First-principles data

We ran PBEsol on LaPPt in No. 187 (remark: without LO-TO splitting) and found that its highest zone-center phonon frequency is 272 cm⁻¹.

When AsIn3Te4Zn in No. 1 is calculated with HISS (remark: without LO-TO splitting), the highest zone-center phonon frequency is 227 cm⁻¹.

When CaN2Zr in No. 166 (at 1.5 GPa) is calculated with PBEsol (remark: without LO-TO splitting), the highest zone-center phonon frequency is 609 cm⁻¹.

We ran HSE06+D3(BJ) on 1T-SiTe2 (remark: without LO-TO splitting) and found that its highest zone-center phonon frequency is 365 cm⁻¹.

We ran r2SCAN on Pb3Hf2O7 in I4/mmm (remark: without LO-TO splitting) and found that its highest zone-center phonon frequency is 716 cm⁻¹.

We ran r2SCAN on C3Si2Ti in No. 156 (at 10 GPa) (remark: without LO-TO splitting) and found that its highest zone-center phonon frequency is 937 cm⁻¹.

We ran r2SCAN on Ca2F6Hg in No. 71 (remark: without LO-TO splitting) and found that its highest zone-center phonon frequency is 377 cm⁻¹.

In experiments on Si0.5Ge0.5 (diamond-type random alloy, Fd-3m), the highest zone-centre phonon is 490 cm⁻¹ (film, 300 K, Raman scattering). When GeSi in No. 156 is calculated with MACE-MPA-0 (machine-learned potential) (remark: without LO-TO splitting), the highest zone-center phonon frequency is 384 cm⁻¹.

When δ′-NbN in P63/mmc (+0.5% biaxial strain in the (11-20) plane) is calculated with PBEsol (remark: without LO-TO splitting), the highest zone-center phonon frequency is 652 cm⁻¹.

When As3Ga2In2N in No. 8 is calculated with GFN1-xTB (tight binding) (remark: without LO-TO splitting), the highest zone-center phonon frequency is 431 cm⁻¹.

When Al2Mn3Sn in No. 164 is calculated with MACE-MPA-0 (machine-learned potential) (remark: without LO-TO splitting), the highest zone-center phonon frequency is 269 cm⁻¹.

We ran HSE06 on orthorhombic IrV (-2.4% [010] uniaxial strain) (remark: without LO-TO splitting) and found that its highest zone-center phonon frequency is 395 cm⁻¹.